Simulation summary

hafnium germanate in Cmmm | PBE | calculated band gap 1.71 eV
AlMoNbC in P-6m2 | PBEsol | calculated band gap 0.00 eV
scheelite-type barium molybdate(VI) in I4_1/a | LAK | calculated band gap 4.51 eV [experiment: optical gap = 4.43 eV (at an unstated temperature, by optical absorption, on a single crystal)]
Mo2Zr2CN in I-4m2 | PBEsol | calculated band gap 0.00 eV
AgAl4 in I4/mmm, on the lattice of CuAl4 | PBE+rVV10L | calculated band gap 0.00 eV
ordered ZnS0.5Se0.5 in P3m1, -1.5% (0001) biaxial strain, out-of-plane dimension fixed | HSE06@PBE | calculated band gap 2.72 eV
GeSi3 in P3m1, -3% biaxial strain in the (0001) plane | GW (G0W0 from PBE) | calculated band gap 0.75 eV
B1 yttrium monoarsenide | BLYP | calculated band gap 0.00 eV
Zn2MgO3 in I-4m2 | HSE06@PBE | calculated band gap 3.24 eV [experiment: Zn2MgO3 (alloy, P63mc): band gap = 3.99 eV (film, optical transmission)]
CuBa2O2Cl in R-3m, uniaxial strain ε = +0.5% along [0001] | HSE06 | calculated band gap 3.95 eV
B1 rubidium fluoride, at p = 3 GPa | HSE06@PBE | calculated band gap 8.15 eV [experiment: RbF (NaCl structure, Fm-3m) at ambient pressure: band gap = 10.3 eV]
B1 calcium monotelluride | GW (G0W0 from PBE) | calculated band gap 2.77 eV [experiment: optical gap = 4.1 eV]
AlBNAs in R3m, uniaxial strain ε = -1% along [0001] | SCAN | calculated band gap 0.64 eV
NiAs-type SnCu in P63/mmc, +1.2% biaxial strain in the (0001) plane | PBEsol | calculated band gap 0.00 eV
PbHgO2 in R-3m, on the lattice of BaHgO2 | HSE06@PBE | calculated band gap 2.55 eV
WGeSi in Fdd2 | PBEsol | calculated band gap 0.00 eV
yttrium diboride in I4/mmm, keeping the YC2 lattice | r2SCAN+rVV10 | calculated band gap 0.00 eV [experiment: unstrained YB2 (P6/mmm): band gap = 0 eV (metallic, no gap)]
Mo in Im-3m, at 15 GPa | r2SCAN | calculated band gap 0.00 eV [experiment: Mo (Im-3m) at ambient pressure: band gap = 0 eV (a metal, no gap)]
Ge2SiC in P-4m2, -1% uniaxial strain along [001] | PBEsol | calculated band gap 0.00 eV
NbHf2C2N in I4mm | LDA | calculated band gap 0.00 eV
Cd2BaAs2 in P-3m1, keeping the BaCd2P2 lattice | PBEsol | calculated band gap 0.50 eV [experiment: unstrained Cd2BaAs2 (CaAl2Si2-type trigonal, P-3m1): band gap = 0.4 eV (ceramic, four-probe electrical resistivity versus temperature)]
AlCuAgZr in P4mm, keeping the TiAgCuAl lattice | PBEsol | calculated band gap 0.00 eV
FeSi-type ruthenium monosilicide | PBE | calculated band gap 0.24 eV [experiment: band gap = 0.26 eV (electrical transport)]
Ag2Na in Fd-3m | LDA (VWN) | calculated band gap 0.00 eV [experiment: band gap = 0 eV (a metal, no gap)]